DFT results

Co4CuGa5 in P4/mmm
functional: GGA-PBEsol
mean atomic volume: 11.8 Å³/atom

RhLaAsO in #129
functional: GGA-PBEsol
mean atomic volume: 17.6 Å³/atom

AlBPSb in #156
functional: HSE06
mean atomic volume: 19.3 Å³/atom

RhCoW2 in #1
functional: MACE-MPA-0 (machine-learned potential)
mean atomic volume: 14.0 Å³/atom

GaZnSr in #44
functional: GGA-PBEsol
mean atomic volume: 22.7 Å³/atom

Al2FeMn3B4 in #8
functional: SevenNet-l3i5 (machine-learned potential)
mean atomic volume: 9.1 Å³/atom

W3V2Nb3 in #65
functional: rVV10
mean atomic volume: 16.6 Å³/atom

TiNb4 in C2/m
functional: GGA-PBEsol
mean atomic volume: 17.3 Å³/atom

chalcopyrite SnMgSb2
functional: GGA-PBEsol
mean atomic volume: 34.3 Å³/atom

ZnHgSSe in #6
functional: r²SCAN
mean atomic volume: 24.2 Å³/atom

NiCoTiZrGe2 in #6
functional: HSE06
mean atomic volume: 14.5 Å³/atom

CdSn3Se4 in P4/mmm
functional: r²SCAN
mean atomic volume: 26.2 Å³/atom

Cd4ZnSeS4 in #1
functional: HSE06
mean atomic volume: 24.9 Å³/atom

AgAl2Cu2 in P4/m
functional: PET-MAD-S 1.6 (machine-learned potential)
mean atomic volume: 13.8 Å³/atom

InNaSi2O6 in #15
functional: SevenNet-0+D3(BJ) (machine-learned potential)
mean atomic volume: 11.8 Å³/atom
experiment: volume = 11.59 Å³/atom (diffraction)

Sr2CsSbO5 in #71
functional: GGA-PBEsol
mean atomic volume: 16.4 Å³/atom